| Formula | Symmetry | Case | experiment | Theory | Remark | Result |
|---|---|---|---|---|---|---|
| As$_2$CSc$_2$Y$_2$ | I4/mmm | - | - | PET-OMAD-S (machine-learned potential) | - | enthalpy of formation -1.1 eV/atom |
| InGa4AlNAs5 | Cm | - | - | PET-OMat-S (machine-learned potential) | - | bulk modulus B 65 GPa |
| GeMgO$_8$P$_2$ | C2/m | - | - | r²SCAN+D3(BJ) | - | volume per atom 10 Å3/atom |
| Ac$_2$INTe | C2/m | - | - | PET-MAD-S 1.6 (machine-learned potential) | - | θ$_D$^el 159.4 K |
| TlCdFBr2 | P21/m | +0.5% biaxial strain in the (001) plane | - | r²SCAN+rVV10 | - | theoretical bandgap energy 3.6 eV |
| KScTe$_2$ | P6$_3$/mmc | - | - | DFT (PBEsol) | - | θ$_D$^el 217.2 K |
| ordered In$_{0.25}$Al$_{0.75}$P$_{0.25}$Sb$_{0.75}$ | Pmm2 | - | - | HSE06 hybrid DFT | - | theoretical bandgap energy 1.1 eV |
| B4N2PAs | P3m1 | at 6 GPa | - | HSE06 hybrid DFT | without LO-TO splitting | ω$_{max}$(Γ) 1082 cm-1 |
| ordered Mg$_{0.5}$Zn$_{0.5}$O | P4/mmm | under uniaxial strain of -0.5% in the [110] direction | Mg0.5Zn0.5O (alloy, P63mc): band gap 4.5 eV (film) | HSE06 hybrid DFT | - | theoretical bandgap energy 3.5 eV |
| CoPt8 | I4/mmm | at 15 GPa | - | r2SCAN meta-GGA | without LO-TO splitting | ω$_{max}$(Γ) 213 cm-1 |
| CuRhTe$_4$ | P2/m | - | - | PBEsol+DMFT | - | largest long-lived d-shell local moment in the paramagnetic state 0.023 μB; largest instantaneous d-electron local moment 1.144 μB; m*/m$_{band}$ 1.019 |
| AuF$_6$Y | R$\bar{3}$ | - | - | r2SCAN meta-GGA | doubtful: it relaxed to a cell whose proportions differ from the given one's by over 8% | volume per atom 16 Å3/atom |
| Al$_2$C$_4$Nb$_5$Ti | P3m1 | - | - | r²SCAN+rVV10 | - | enthalpy of formation -0.7 eV/atom |
| CaSn$_2$Te$_3$ | Immm | - | - | HSE06 hybrid DFT | - | unit-cell parameter a 4.516 Å; unit cell dimension b 6.364 Å; length of lattice vector c 13.59 Å; crystal density 5.615 g/cc; average distance from each atom to its closest neighbor 3.182 Å; mean separation ⟨d⟩ between tin and its 6 closest neighbors 3.191 Å |
| VW | R$\bar{3}$m | 4:4 superlattice | - | r2SCAN meta-GGA | - | ab-plane electron-phonon resistivity at 300 K 10.27 μΩ·cm; phonon-induced electrical resistivity in the c direction at 300 K 9.425 μΩ·cm; e-ph coupling constant 0.410; electronic mean free path at T = 300 K 7.500 nm |
| Ag$_6$Au$_2$CuSn$_3$ | C2/m | - | - | r2SCAN meta-GGA | - | volume per atom 18 Å3/atom |
| Co$_6$Sc$_3$TiZr$_2$ | Cmmm | +2.4% biaxial strain parallel to (001) | - | r2SCAN meta-GGA | doubtful | magnetization M 0.3 Bohr magnetons per atom |
| KRbSe | F$\bar{4}$3m | - | - | rSCAN | doubtful | hole eff. mass (directional harmonic avg.) 2.822 m0 |
| ordered In$_{0.5}$Ga$_{0.25}$Al$_{0.25}$N | P3m1 | - | - | r2SCAN meta-GGA | - | volume per atom 13 Å3/atom |
| BaF$_5$La | C2/c | - | - | HSE06 hybrid DFT | - | softest optical mode frequency at q = 0 (negative if unstable) 11.54 cm-1 |
| AuC$_2$Na | P4/mmm | - | - | DD-r²SCANH | - | theoretical bandgap energy 2.7 eV |
| AsB$_4$InPSb$_3$ | P1 | - | - | DFT (PBEsol) | doubtful | static k value 16 |
| AsIr$_2$SbSe$_2$ | P2$_1$ | - | - | N12 | - | hole eff. mass (directional harmonic avg.) 0.402 m0; highest zone-center phonon frequency of the computed cell 254.8 cm-1; E$_{mix}$ (ref. IrSbSe and IrAsSe, both P213) 27.32 meV/atom |
| Al$_6$AsN$_2$P$_2$Sb | P1 | - | - | PET-MAD-S 1.6 (machine-learned potential) | without LO-TO splitting | ω$_{max}$(Γ) 671 cm-1 |
| CdMg4O5 | I-4m2 | - | - | MACE-MPA-0 (machine-learned potential) | - | shear modulus (VRH average) 39.59 GPa; Young's modulus (Voigt–Reuss–Hill average) 105.3 GPa; single-crystal elastic constant C11 176.2 GPa; single-crystal elastic constant C12 43.74 GPa; single-crystal elastic constant C13 91.13 GPa; single-crystal elastic constant C33 127.7 GPa |
| CoGeMnZr | F$\bar{4}$3m | +3% biaxial strain in (001), no Poisson relaxation | - | SevenNet-0 (machine-learned potential) | without LO-TO splitting | ω$_{max}$(Γ) 195 cm-1 |
| H$_6$LuNaRu | F$\bar{4}$3m | - | - | PET-OMAD-S (machine-learned potential) | - | volume per atom 9 Å3/atom |
| NbW | Fd$\bar{3}$m | - | - | MVS | - | density of states within about 0.2 eV of the Fermi energy 0.697 states/eV per atom; mean Fermi speed 6.695 10⁵ m/s |
| In$_2$O$_2$Sn$_5$Ti | I4/mmm | - | - | MGGAC | - | density of states within about 0.4 eV of the Fermi energy 0.470 states/eV per atom |
| fergusonite LuNbO$_4$ | C2/c | - | - | SevenNet-l3i5+D3(BJ) (machine-learned potential) | - | enthalpy of formation -3.2 eV/atom |
| Ga$_4$Mn | Im$\bar{3}$m | +2% biaxial strain parallel to (001) | - | DFT-LDA | - | magnetization M 0.0 Bohr magnetons per atom |
| FeMoV$_2$ | Fm$\bar{3}$m | lattice parameters set to V$_2$CrFe values | - | DFT (PBEsol) | - | density of states within about 0.2 eV of the Fermi energy 0.485 states/eV per atom; largest atomic spin magnetic moment 0.000 μB |